| Crystal | Symmetry | System | Theory | Remark | Result | observed |
|---|---|---|---|---|---|---|
| NbMoRu6 | P-6m2 | - | MACE-MPA-0 (machine-learned potential) | - | C44 113.4 GPa | - |
| Hf<sub>2</sub>Zr<sub>2</sub>TiO<sub>10</sub> | R-3m | - | SevenNet-l3i5 (machine-learned potential) | - | C44 142.5 GPa | - |
| ScAlN<sub>2</sub> | P3m1 | - | SevenNet-l3i5 (machine-learned potential) | - | C44 55.47 GPa; Poisson's ratio from the Hill-averaged bulk and shear moduli 0.325; longitudinal sound speed in the polycrystalline material 8.438 km s⁻¹; shear sound speed (polycrystalline) 4.296 km s⁻¹; θ<sub>D</sub>^el 616.3 K | - |
| CaLi<sub>5</sub> | P6/mmm | - | SevenNet-0 (machine-learned potential) | - | C44 10.48 GPa | - |
| Hg<sub>5</sub>S<sub>3</sub>Se<sub>2</sub> | R3m | - | MACE-MPA-0 (machine-learned potential) | - | C44 11.52 GPa | - |
| Ga3P2Sb | P3m1 | - | GGA-PBE | doubtful: the k-mesh, or the interpolation on it, may be too coarse | C44 34.34 GPa; Poisson's ratio from the Hill-averaged bulk and shear moduli 0.335; calculated Vickers hardness (empirical relation) 3.432 GPa; longitudinal sound speed in the polycrystalline material 4.470 km s⁻¹; shear sound speed (polycrystalline) 2.228 km s⁻¹; θ<sub>D</sub>^el 258.9 K | - |
| Ti<sub>3</sub>Fe<sub>3</sub>Sn<sub>2</sub> | P-6m2 | - | MACE-MPA-0 (machine-learned potential) | - | C44 13.25 GPa; Poisson's ratio from the Hill-averaged bulk and shear moduli 0.376; longitudinal sound speed in the polycrystalline material 4.204 km s⁻¹; shear sound speed (polycrystalline) 1.875 km s⁻¹; θ<sub>D</sub>^el 248.9 K | - |
| Ru2CoNi | P-6m2 | - | PET-OMat-S (machine-learned potential) | - | C44 101.6 GPa; Poisson's ratio from the Hill-averaged bulk and shear moduli 0.288; longitudinal sound speed in the polycrystalline material 5.999 km s⁻¹; shear sound speed (polycrystalline) 3.272 km s⁻¹; θ<sub>D</sub>^el 469.8 K | - |
| calcite-type VBO3 | R-3c | - | MACE-MPA-0 (machine-learned potential) | - | C44 62.60 GPa; Poisson's ratio from the Hill-averaged bulk and shear moduli 0.331; longitudinal sound speed in the polycrystalline material 8.668 km s⁻¹; shear sound speed (polycrystalline) 4.359 km s⁻¹; θ<sub>D</sub>^el 690.5 K | - |
| VN | Fm-3m | - | DFT-LDA | - | C44 142.8 GPa; Poisson's ratio from the Hill-averaged bulk and shear moduli 0.281; longitudinal sound speed in the polycrystalline material 9.757 km s⁻¹; shear sound speed (polycrystalline) 5.389 km s⁻¹; θ<sub>D</sub>^el 883.5 K | Debye temperature = 527 K (NaCl type, 298 K, diffraction, X-ray Debye-Waller factors); VN (Fm-3m): C44 = 133 GPa (film, line-focus acoustic microscopy), Poisson's ratio = 0.256 (film, VRH average of measured elastic constants) |
| CuAu-ordered InGaSb<sub>2</sub> | - | - | PET-OMAD-S (machine-learned potential) | - | C44 29.56 GPa; Poisson's ratio from the Hill-averaged bulk and shear moduli 0.274; calculated Vickers hardness (empirical relation) 3.401 GPa; longitudinal sound speed in the polycrystalline material 3.583 km s⁻¹; shear sound speed (polycrystalline) 1.998 km s⁻¹; θ<sub>D</sub>^el 209.7 K | - |
| 2H-zinc monosulfide | - | started as wurtzite | SevenNet-l3i5+D3(BJ) (machine-learned potential) | - | C44 24.68 GPa | C44 = 28.6 GPa |
| Zr<sub>6</sub>AgGa<sub>2</sub> | P-62m | - | SevenNet-0 (machine-learned potential) | - | C44 19.99 GPa; Poisson's ratio from the Hill-averaged bulk and shear moduli 0.447; longitudinal sound speed in the polycrystalline material 4.088 km s⁻¹; shear sound speed (polycrystalline) 1.269 km s⁻¹; θ<sub>D</sub>^el 155.5 K | - |
| lonsdaleite germanium | - | - | PET-OMat-S (machine-learned potential) | - | C44 34.40 GPa; Poisson's ratio from the Hill-averaged bulk and shear moduli 0.190; calculated Vickers hardness (empirical relation) 6.127 GPa; longitudinal sound speed in the polycrystalline material 4.591 km s⁻¹; shear sound speed (polycrystalline) 2.840 km s⁻¹; θ<sub>D</sub>^el 323.4 K | Ge (Fd-3m): Vickers hardness = 7.5 GPa (single crystal, 300 K), longitudinal speed of sound = 5400 m/s (low frequency), Debye temperature = 366 K (calorimetric, low-temperature limit); Ge (cubic, Fd-3m): transverse speed of sound = 3.2 km/s; Ge (diamond, Fd-3m): Poisson's ratio = 0.27 (300 K) |
| HgMgTe<sub>2</sub> | P6<sub>3</sub>mc | - | MACE-MPA-0 (machine-learned potential) | - | C44 10.82 GPa; Poisson's ratio from the Hill-averaged bulk and shear moduli 0.328; longitudinal sound speed in the polycrystalline material 3.056 km s⁻¹; shear sound speed (polycrystalline) 1.547 km s⁻¹; θ<sub>D</sub>^el 156.6 K | - |
| P<sub>3</sub>Se<sub>2</sub>S | P-3m1 | - | PET-MAD-S 1.6 (machine-learned potential) | - | C44 28.38 GPa; Poisson's ratio from the Hill-averaged bulk and shear moduli 0.379; longitudinal sound speed in the polycrystalline material 5.142 km s⁻¹; shear sound speed (polycrystalline) 2.273 km s⁻¹; θ<sub>D</sub>^el 291.4 K | - |
| MnFeCo<sub>3</sub>Pt<sub>3</sub> | P4mm | - | PET-OMat-S (machine-learned potential) | - | C44 120.8 GPa; Poisson's ratio from the Hill-averaged bulk and shear moduli 0.230; longitudinal sound speed in the polycrystalline material 4.180 km s⁻¹; shear sound speed (polycrystalline) 2.476 km s⁻¹; θ<sub>D</sub>^el 346.7 K | - |
| Ga<sub>2</sub>MoO<sub>6</sub> | P4<sub>2</sub>/mnm | - | CHGNet 0.3.0 (machine-learned potential) | - | C44 57.59 GPa; Poisson's ratio from the Hill-averaged bulk and shear moduli 0.308; longitudinal sound speed in the polycrystalline material 6.393 km s⁻¹; shear sound speed (polycrystalline) 3.368 km s⁻¹; θ<sub>D</sub>^el 507.5 K | - |
| In<sub>5</sub>PAs<sub>4</sub> | I-4 | - | MACE-MPA-0 (machine-learned potential) | - | C44 32.86 GPa | - |
| Cr<sub>3</sub>Fe<sub>3</sub>Bi<sub>2</sub> | P-6m2 | - | MACE-MPA-0 (machine-learned potential) | - | C44 32.07 GPa | - |
| Li<sub>4</sub>TaCo<sub>3</sub>O<sub>8</sub> | R-3m | - | MACE-MPA-0 (machine-learned potential) | - | C44 39.19 GPa; Poisson's ratio from the Hill-averaged bulk and shear moduli 0.311; longitudinal sound speed in the polycrystalline material 5.771 km s⁻¹; shear sound speed (polycrystalline) 3.024 km s⁻¹; θ<sub>D</sub>^el 473.2 K | - |
| Mn<sub>2</sub>CoPd | P4/mmm | - | SevenNet-l3i5 (machine-learned potential) | - | C44 85.33 GPa; Poisson's ratio from the Hill-averaged bulk and shear moduli 0.332; longitudinal sound speed in the polycrystalline material 5.388 km s⁻¹; shear sound speed (polycrystalline) 2.700 km s⁻¹; θ<sub>D</sub>^el 378.6 K | - |
| Ba2HfNbO6 | P4/mmm | - | PET-MAD-S 1.6 (machine-learned potential) | - | C44 91.79 GPa | - |
| CaYPS | P4/mmm | on the lattice of CaYAsS | GGA-PBEsol | - | C44 41.60 GPa | - |
| BaMgS<sub>2</sub> | R-3m | - | PET-OMAD-S+D3(BJ) (machine-learned potential) | - | C44 41.59 GPa; Poisson's ratio from the Hill-averaged bulk and shear moduli 0.290; longitudinal sound speed in the polycrystalline material 5.016 km s⁻¹; shear sound speed (polycrystalline) 2.727 km s⁻¹; θ<sub>D</sub>^el 318.5 K | - |
| NaBa<sub>4</sub>Bi<sub>3</sub>O | I4/mcm | - | MACE-MPA-0 (machine-learned potential) | - | C44 17.86 GPa; Poisson's ratio from the Hill-averaged bulk and shear moduli 0.247; longitudinal sound speed in the polycrystalline material 2.687 km s⁻¹; shear sound speed (polycrystalline) 1.558 km s⁻¹; θ<sub>D</sub>^el 154.6 K | - |
| Al<sub>4</sub>NP<sub>3</sub> | R3m | on the lattice of Ga4NP3 | PET-MAD-S 1.6 (machine-learned potential) | - | C44 50.23 GPa | - |
| β-indium(II) selenide | P6<sub>3</sub>/mmc | - | PET-OMAD-S+D3(BJ) (machine-learned potential) | - | C44 7.38 GPa | - |
| In | I4/mmm | - | GGA-PBE | - | C44 9.13 GPa | C44 = 6.6 GPa (tetragonal) |
| HfZrTiN<sub>3</sub> | P3m1 | - | PET-MAD-S 1.6 (machine-learned potential) | - | C44 177.2 GPa; Poisson's ratio from the Hill-averaged bulk and shear moduli 0.238; longitudinal sound speed in the polycrystalline material 6.757 km s⁻¹; shear sound speed (polycrystalline) 3.963 km s⁻¹; θ<sub>D</sub>^el 585.6 K | - |
| MgZnCl<sub>4</sub> | P-4m2 | - | PET-MAD-S 1.6+D3(BJ) (machine-learned potential) | - | C44 10.38 GPa; Poisson's ratio from the Hill-averaged bulk and shear moduli 0.303 | - |
| Na<sub>3</sub>As (trisodium arsenide) | P6<sub>3</sub>/mmc | - | PET-OMAD-S (machine-learned potential) | - | C44 10.24 GPa; Poisson's ratio from the Hill-averaged bulk and shear moduli 0.244; longitudinal sound speed in the polycrystalline material 4.135 km s⁻¹; shear sound speed (polycrystalline) 2.407 km s⁻¹; θ<sub>D</sub>^el 272.3 K | - |